DFT results

BiInO<sub>3</sub> (bismuth indate) in Cm by r²SCAN+D4 → volume 16 Å³/atom; vs measured: BiInO3 (Pna21): volume = 13.99 Å³/atom (diffraction)
HgAt2 in P42/nmc by DFT (LDA) → volume 41 Å³/atom
TaBS in R-3m by r²SCAN+D3(BJ) → volume 14 Å³/atom
K2TiRuO6 in Amm2 by DFT-PBEsol → volume 14 Å³/atom
InCuNiPd in I-4m2 by DFT-PBEsol → volume 14 Å³/atom
In2Se in Cmcm by DFT-HSE06 → volume 27 Å³/atom
SrAu2ZnSn in I-4m2 by r²SCAN+SOC → volume 23 Å³/atom
InNaSeTe in R3m by DFT-r2SCAN → volume 35 Å³/atom
AgSr in R-3m by HISS+SOC → volume 38 Å³/atom; vs measured: AgSr (Pnma): volume = 31.64 Å³/atom (diffraction)
InCu<sub>4</sub>Mg in F-43m by DFT-r2SCAN → volume 14 Å³/atom
Al<sub>2</sub>GaTa in I4/mmm by DFT-r2SCAN → volume 16 Å³/atom
AlNiCo<sub>2</sub> in P4/mmm, at 6 GPa by revTPSS → volume 11 Å³/atom
Mg5ZnO6 in P-3m1, at 5 GPa by rigid-ion Morse (force field) → volume 9 Å³/atom
MgAgAuY in F-43m by r²SCAN-L → volume 21 Å³/atom
SrPdAu4 in P-6m2 by optB86b-vdW → volume 21 Å³/atom
NaCl-type barium oxide by BLYP → volume 23 Å³/atom